DFT results

monoclinic indium germanate
functional: DSH
computed widest gap near the Fermi level: 5.481 eV
computed gap between filled and empty levels: 5.481 eV
measured: band gap = 4.43 eV

Ruddlesden-Popper Sr2TiO4 (I4/mmm), Sn substituting for Ti, 1 in 5
functional: hybrid DFT (HSE06)
computed widest gap near the Fermi level: 3.975 eV
computed gap between filled and empty levels: 3.975 eV
measured: undoped Sr2TiO4 (I4/mmm): band gap = 3.5 eV (powder, UV-Vis against BaSO4)